Calculated properties

In experiments on Li2Se (Fm-3m) at ambient pressure, the volume is 18.05 Å³/atom (diffraction). According to PW91, antifluorite Li2Se [Fm-3m] (at 3 GPa) has a volume of 16.8 Å³/atom.